AlIn3P3As (space group Pm) by PBEsol => formation energy per atom -0.27 eV per atom
ZrCoZn (space group Cmcm), +0.8% uniaxial strain along [001] by MACE-MPA-0 (machine-learned potential) => strain energy 0.457 meV per atom, uniaxial stress (+ tensile, − compressive) 1.167 GPa
Heusler YAu2In by r2SCAN => average volume per atom 21.0 Å³ per atom [expt.: volume 20.58 Å³/atom (diffraction)]
Cd4ZnHgSe6 (space group Cm) by r2SCAN => mean Hg–neighbor distance (4 nearest neighbors) 2.684 Å, mean Zn–neighbor distance (4 nearest neighbors) 2.501 Å
cubic Mo1 V1 (space group Pm-3m, cubic) by PBEsol+SOC => D(E) averaged from about 0.2 eV below to about 0.2 eV above EF 0.653 states/eV per atom, ⟨vF⟩ 6.876 10⁵ m/s
orthorhombic Cu1 Nb1 Zn1 (space group Cmcm, orthorhombic) by LDA => computed energy gap 0.00 eV
orthorhombic Al2 Ga1 N4 Y1 (space group Pmm2, orthorhombic), +3.6% uniaxial strain along [010], other dimensions held by PBEsol => wavenumber of the lowest-lying optical phonon at the Brillouin zone centre (negative if imaginary) 128.2 cm⁻¹, average electronic part of the relative permittivity 6.071, mean long-wavelength refractive index 2.464
cubic Al1 O1 Sc3 (space group Pm-3m, cubic) by LAK => formation energy per atom -1.53 eV per atom
Pb7S2Se3Te2 (space group R3m) by r2SCAN => directionally averaged hole effective mass (harmonic mean) 0.982 m_e
orthorhombic Al3 As1 P1 Sb1 (space group C222, orthorhombic) by PBEsol => bulk modulus B 69 GPa
tetragonal Ga2 Y1 Zn2 (space group I4/mmm, tetragonal) by SevenNet-l3i5 (machine-learned potential) => formation energy per atom -0.44 eV per atom
Cd5Zn3Se4Te4 (space group R3m) by PBEsol => formation energy per atom -0.45 eV per atom
trigonal Al2 Ga1 P1 Sb2 (space group P3m1, trigonal) by PBEsol => ρ 4.250 g cm⁻³, average nearest-neighbor distance ⟨dNN⟩ 2.510 Å, cell parameter a 4.184 Å, c-axis length 10.26 Å, mean distance between the antimony site and the 4 closest atoms 2.615 Å
hexagonal Mo3 Nb1 Ru4 (space group P-6m2, hexagonal) by r2SCAN => D(E) averaged from about 0.2 eV below to about 0.2 eV above EF 0.930 states/eV per atom
Y2CuIn (space group P4/mmm) by BEEF-vdW (remark: doubtful) => ⟨vF⟩ 2.803 10⁵ m/s
trigonal Be1 Cd2 Te3 (space group P3m1, trigonal), +1.2% biaxial strain in the (0001) plane by DD-r2SCANH+SOC => computed energy gap 1.97 eV
orthorhombic O5 Sr2 Zn3 (space group Immm, orthorhombic) by PET-OMat-S (machine-learned potential) => modulus of rigidity (Hill average) 51.54 GPa, polycrystalline Young's modulus (Hill) 132.8 GPa, Poisson's ratio (Hill) 0.289, polycrystalline longitudinal sound velocity 5.578 km s⁻¹, polycrystalline transverse sound velocity 3.039 km s⁻¹, ΘD (elastic) 424.6 K
rhombohedral Ag1 Cl5 Li4 (space group R3m, rhombohedral) by PBEsol => average volume per atom 21.2 Å³ per atom
hexagonal Ge1 Ni2 Zr1 (space group P63/mmc, hexagonal) by MACE-MPA-0 (machine-learned potential) => modulus of rigidity (Hill average) 81.56 GPa, polycrystalline Young's modulus (Hill) 210.8 GPa, C11 286.6 GPa, C12 143.7 GPa, C13 89.77 GPa, C33 304.2 GPa
tetragonal Br1 H4 P1 (space group P4/nmm, tetragonal) by rVV10 => wavenumber of the lowest-lying optical phonon at the Brillouin zone centre (negative if imaginary) 60.33 cm⁻¹
tetragonal Al3 Ga3 Ni4 V2 (space group I4/mmm, tetragonal) by r2SCAN => D(E) averaged from about 0.4 eV below to about 0.4 eV above EF 0.493 states/eV per atom, maximum phonon frequency at Γ (simulation cell) 343.1 cm⁻¹, mixing energy relative to VNi2Al3 and VNi2Ga3 in the P4/mmm structure -5.362 meV per atom
TiTaSi2 (space group P2/m), on the lattice of TiTaAl2 by HSE06 => D(E) averaged from about 0.2 eV below to about 0.2 eV above EF 0.648 states/eV per atom, ⟨vF⟩ 4.978 10⁵ m/s
CaCd3O4 (space group Pmmm) by PBEsol => ΘD (elastic) 395.2 K
tetragonal Ru2 Si1 W1 (space group P4/mmm, tetragonal) by WC => D(E) averaged from about 0.2 eV below to about 0.2 eV above EF 0.575 states/eV per atom, ⟨vF⟩ 5.263 10⁵ m/s
AgGaSi5 (space group P4/mmm) by PBEsol (remark: without LO-TO splitting) => highest optical phonon frequency at Γ 290 cm⁻¹
orthorhombic Cu1 O2 S1 Si1 (space group Pmc21, orthorhombic) by TM => magnetization M 0.08 Bohr magnetons per atom
LaPo (space group Fm-3m) by PBEsol => average nearest-neighbor distance ⟨dNN⟩ 3.271 Å, mean La–neighbor distance (6 nearest neighbors) 3.271 Å
rhombohedral Ag4 Ru1 (space group R-3m, rhombohedral) by MACE-MPA-0 (machine-learned potential) => formation energy per atom 0.25 eV per atom
PtPdCo2Ni2 (space group Imm2) by r2SCAN => mean Co–neighbor distance (6 nearest neighbors) 2.351 Å
tetragonal Ag1 Cl4 Cu3 (space group I-42m, tetragonal), +0.8% biaxial strain in the (001) plane by HSE06 (remark: without LO-TO splitting) => highest optical phonon frequency at Γ 224 cm⁻¹
tetragonal Fe2 Li1 P1 Si1 (space group I4mm, tetragonal) by PBEsol => formation energy per atom -0.50 eV per atom
cubic Ba2 Mn1 O6 Ta1 (space group Fm-3m, cubic) by PBEsol (remark: not the ground state) => magnetization M 0.40 Bohr magnetons per atom